Computed values

## WRh₂ in Immm, no. 71
r2SCAN+SOC results
density of states N(E) averaged over approximately EF ± 0.2 eV: 0.908 states/eV per atom
mean Fermi speed: 4.070 10⁵ m/s

## cesium zirconium chloride in P3̄m1, no. 164
MS1 results
remark: doubtful
direction-averaged hole mass mh (harmonic mean): 3.541 mₑ

## MgCdSeS in I4₁md, no. 109
PET-OMAD-S (machine-learned potential) results
bulk modulus B0: 71 GPa

## TiTaNi₂Al₄ in Pmm2, no. 25
r²SCAN results
unit-cell parameter a: 2.890 Å
unit cell dimension b: 4.366 Å
cell length c: 9.073 Å
density: 6.588 g/cm^3
average nearest-neighbour interatomic distance: 2.547 Å
distance from nickel to the closest atom in its first coordination shell: 2.431 Å

## VO₃ in P6₃22, no. 182
r²SCAN results
net spin moment: 0.2 μB per atom

## CaAg₂Se₂ in P3̄m1, no. 164
PET-OMAD-S (machine-learned potential) results
minimum optical phonon frequency ω_min at the Γ point (imaginary modes negative): 61.22 cm^-1

## Ti₂NbMo₃ in Pm, no. 6
HSE results
calculated E_gap: 0.0 eV

## Fr₂BaSrF₆ in Fm3̄m, no. 225, biaxial ε∥ = -1%, (111) plane
HSE results
minimum optical phonon frequency ω_min at the Γ point (imaginary modes negative): -64.99 cm^-1

## Be3CdSe2Te2 in R3m
r²SCAN results
remark: without LO-TO splitting
highest-frequency Γ mode without LO–TO splitting: 543 cm^-1

## YSc₂InN₄ in P4̄2m, no. 111
DFT-LDA results
remark: doubtful: it includes the strain energy of another functional's geometry
mixing energy relative to YSc₃N₄ and YIn₃N₄ in the P4̄3m structure: 0.780 meV atom⁻¹

## epsilon-indium monoselenide
rev-vdW-DF2 results
atomic volume: 30 Å³ per atom

## HfMoS₃Te in P3m1, no. 156, at 4 gigapascals
rVV10 results
minimum optical phonon frequency ω_min at the Γ point (imaginary modes negative): 29.89 cm^-1

## Sc2YAl2N5 in R3m
SOGGA results
atomic volume: 11 Å³ per atom

## B₄N₂PAs in R3m, no. 160, uniaxial [112̄0] strain of +2.4%
HSE results
calculated E_gap: 0.6 eV

## Ag2CuSn in Amm2
r²SCAN results
formation energy: 0.2 eV/atom

## LaPtSbO₆ in P312, no. 149, biaxial ε∥ = -1.6%, (0001) plane
r²SCAN results
(0001) out-of-plane strain: 2.005 %

## Pt₃Ag₂Cu in P3̄m1, no. 164, uniaxial [112̄0] strain of +1%
r2SCAN+SOC results
density of states N(E) averaged over approximately EF ± 0.2 eV: 0.411 states/eV per atom

## copper selenite in P1̄, no. 2, at 6 gigapascals
r2SCAN+D4 results
remark: not the ground state
largest on-site spin moment: 0.674 Bohr magnetons
experiment: CuSeO3 (monoclinic, P21/c) at ambient pressure: ordered moment 0.46 μB (for Cu, 1.5 K, neutron diffraction)

## LiTiPtTl in F-43m
PBE0 results
calculated direct band gap: 2.483 eV

## Sn₇Ge in I4̄2m, no. 121
GGA-PBEsol results
density: 7.244 g/cm^3
average nearest-neighbour interatomic distance: 2.902 Å
unit-cell parameter a: 8.106 Å
mean bond length at the Sn site for 6-fold coordination: 3.050 Å
mean bond length at the Ge site for 6-fold coordination: 2.938 Å

## LiAgIn₂Se₃Te in P1, no. 1
PET-MAD-S 1.6 (machine-learned potential) results
minimum optical phonon frequency ω_min at the Γ point (imaginary modes negative): 38.44 cm^-1

## HfZr₂N in C2, no. 5, uniaxial [100] strain of -1%
r²SCAN results
minimum optical phonon frequency ω_min at the Γ point (imaginary modes negative): 87.76 cm^-1

## Ba3SrNb2O9 in P-3m1, -4.5% biaxial strain in the (10-10) plane
SCAN0 results
calculated direct band gap: 5.476 eV

## ZrMo₂N in P4/nmm, no. 129
PET-MAD-S 1.6 (machine-learned potential) results
C44: 102.5 GPa
ν (Hill average): 0.266
vL (polycrystal): 6.578 km/s
vt (polycrystal): 3.715 km/s
θD^el: 509.3 K